First-principles data

According to GGA-PBEsol, Pb3SiGe4 (space group P-43m) has a volume per atom of 28.5 Å^3/atom. According to GGA-PBEsol, rhombohedral Ba3TiMoO8 (space group #160) has a volume per atom of 16.5 Å^3/atom. At the PW91 level, hexagonal Ti (space group #191) shows a volume per atom of 17.2 Å^3/atom. Experimentally, Ti (P63/mmc) has a volume of 17.66 Å³/atom (diffraction). According to GGA-PBE, monoclinic ordered Ga0.2Al0.8N (space group #12) has a volume per atom of 8.7 Å^3/atom. At the GGA-PBE level, Sr2Pb2Bi2AsCl3 (space group Cm) shows a volume per atom of 32.7 Å^3/atom. At the r2SCAN+D3(BJ) level, tetragonal GeS2 (space group #137) shows a volume per atom of 22.1 Å^3/atom. In experiments on GeS2 (I-42d), the volume is 22.88 Å³/atom (diffraction). According to PBE+D3(BJ), cubic Na3AgLi4S4 (space group #215) has a volume per atom of 18.2 Å^3/atom. At the r2SCAN+D3(BJ) level, monoclinic ZrSn2S3Se3 (space group #8) shows a volume per atom of 24.8 Å^3/atom.